Crystal; Space group; System; Theory; Calculated maximum gap around the Fermi energy [eV]; Calculated E_LUMO − E_HOMO [eV]; measured
CaSeO3; P2_1/c, No. 14; -; DSH; 7.607; 7.607; -
Fr4ClBr3; Pm-3m; neutral Br vacancy, 32-atom cell; DFT (r2SCAN); 3.790; 0.151; -
ordered Cd0.75Zn0.25O; Cmmm, No. 65; V_O⁰ center (next to 4 Cd and 2 Zn), 32-site supercell; r2SCAN+D3(BJ)-ATM; 0.508; 0.508; undoped Cd0.75Zn0.25O (alloy, Fm-3m): optical gap 2.8 eV
CsPO2H2; Pnma, No. 62; N_P center, 1/8 substitution; DD-r2SCANH; 8.207; 8.207; -